DFT results

Compound, Symmetry, System, Functional, Remark, Result, experiment
Chevrel-phase Mo₆NdSe₈, -, -, DFT (PBEsol), -, enthalpy of formation -0.76 eV atom⁻¹, -
SrTeO4, P21/c, -, r2SCAN+rVV10, -, mass per unit volume 5.14 g/cm³; crystal binding energy relative to isolated atoms 4.66 eV atom⁻¹, -
TcTa, Pm3̄m, -, r2SCAN meta-GGA, -, mass per unit volume 14.52 g/cm³; E_compound − E_competing phases -181 meV/atom; crystal binding energy relative to isolated atoms 7.69 eV atom⁻¹; DOS(EF) 0.21 per eV per atom, -
NbHf₄N₅, I4/m, -, r2SCAN meta-GGA, -, theoretical band-gap energy 0.00 eV, -
Sr2Ag2NiO2Se2, I4/mmm, -, "harmonic phonons (r2SCAN, with PBEsol+U's Born charges)", -, "lowest Γ-point optical phonon frequency (r2SCAN, negative if imaginary) 23 1/cm; r2SCAN frequency of the highest-lying Γ phonon before the LO-TO correction 445 1/cm; lowest phonon frequency at cell-doubling wave vectors from r2SCAN (negative values denote imaginary modes) 24 1/cm; frequency of the leading phonon instability in r²SCAN (negative, 0 if no mode is unstable) -16 1/cm; max. phonon freq. (r2SCAN) 525 1/cm", -
CdCu₂SiSeS₃, Cm, (001) surface, r2SCAN meta-GGA, may be polar, E_surf 1.00 J/m2, -
GaInCu₂Te₄, I4̄, -, HSE06+D3, -, theoretical band-gap energy 1.42 eV, "GaInCu2Te4 (alloy, I-42d): band gap = 1.27 eV (film, optical absorption)"
Ga₄Co₃Mn, I4/mmm, -, r2SCAN meta-GGA, -, net spin moment 0.00 Bohr magnetons per atom, -